First-principles data

tetragonal Co2Ag (space group I4/mcm) by GGA-PBEsol => net magnetic moment μ 1.2 Bohr magnetons per atom
tetragonal NiAg3 (space group P4/nmm), constrained to the NiPt3 lattice by WC => DOS within ~0.2 eV of EF 0.617 states/eV per atom, spin polarisation near the Fermi level -41.57 %, maximum spin magnetic moment on a single atom 0.385 μB
Al4SeS3 (space group Cm) by r²SCAN+D3(BJ) => hole conductivity effective mass (directional harmonic mean) 0.573 m_0
tetragonal TiNbCu4Al2 (space group P4/mmm), +2% (001) biaxial strain by r²SCAN (remark: doubtful) => net magnetic moment μ 0.1 Bohr magnetons per atom
tetragonal NbRu5C4 (space group P4/mmm) by TM => calculated band-gap energy 0.0 eV
rhombohedral TiHgS2 (space group R-3m) by r²SCAN => V/N 22 Å^3/atom
monoclinic In4PbGe3Te4 (space group Pm), +0.75% (001) biaxial strain by PET-OMat-S+D3(BJ) (machine-learned potential) => elastic strain energy 0.833 meV per atom, average in-plane normal stress (+ tensile, − compressive) 0.531 GPa
monoclinic ruthenium sesquioxide (space group C2/m) by r²SCAN => V/N 11 Å^3/atom
orthorhombic Sr2Cu2CdGe3 (space group Amm2) by GGA-PBEsol => minimum optical phonon frequency ω_min at the Γ point (imaginary modes negative) 35.60 1/cm
Li3AsSSe3 (space group Amm2), Cm order with 42% unlike pairs by mBEEF (remark: doubtful: it includes the strain energy of another functional's geometry) => formation enthalpy -0.7 eV/atom
triclinic Al5GaN5As (space group P1), -2.4% (001) biaxial strain by PBEsol+D3 => calculated lowest direct bandgap 1.174 eV
orthorhombic KGeO2H (space group Cmcm) by vdW-DF-cx => calculated lowest direct bandgap 2.075 eV
Cs2MnF6 (space group P-3m1) by PET-OMat-S (machine-learned potential) => V/N 19 Å^3/atom
SnSb2O6 (space group C2/c), -1.6% biaxial strain in the (001) plane by SOGGA11 => elastic strain energy 5.161 meV per atom, average in-plane normal stress (+ tensile, − compressive) -3.379 GPa
CaTa2O6 (space group C2/m) by r²SCAN => formation enthalpy -3.3 eV/atom
tetragonal Cu2ZnO4 (space group I41/a), -1.2% (001) biaxial strain by DFT-LDA => calculated band-gap energy 0.5 eV
tetragonal ordered In0.8Ga0.2Sb (space group I-4) by r²SCAN => elastic stiffness constant C44 31.35 GPa, Poisson's ratio (Hill) 0.272, Vickers hardness HV from an empirical formula 3.655 GPa, polycrystalline P-wave velocity 3.717 km s⁻¹, speed of sound (shear waves, polycrystal) 2.082 km s⁻¹, Debye temperature ΘD from the average sound velocity 213.3 K
rhombohedral YRu (space group R-3m) by GGA-PBEsol => polycrystalline P-wave velocity 4.292 km s⁻¹, speed of sound (shear waves, polycrystal) 1.946 km s⁻¹, Debye temperature ΘD from the average sound velocity 242.5 K
trigonal Sn4Cd2STe5 (space group P3m1), constrained to the Sn4Ge2STe5 lattice by r²SCAN => average nearest-neighbor distance ⟨dNN⟩ 2.967 Å, mean distance d_avg of the 6 nearest atoms from the Cd site 3.032 Å
monoclinic MgCs2SiTeSe3 (space group Cm) by GGA-PBEsol => formation enthalpy -0.9 eV/atom
β-beryllia by GW (G₀W₀@PBEsol) => calculated lowest direct bandgap 9.988 eV [observed: BeO (wurtzite, P63mc): band gap = 10.6 eV]
cubic pyrochlore calcium pyrotantalate, uniaxially strained by +1.6% along [111], zero transverse strain by LAK => calculated band-gap energy 2.9 eV
orthorhombic ordered Hf1.5Ti0.5N (space group Amm2), (001)-plane biaxial strain: +1%, cell clamped out of plane by HSE => calculated band-gap energy 0.0 eV
trigonal LaTiPt2Ge2 (space group P-3m1), constrained to the LaTiNi2Ge2 lattice by HSE => calculated band-gap energy 0.0 eV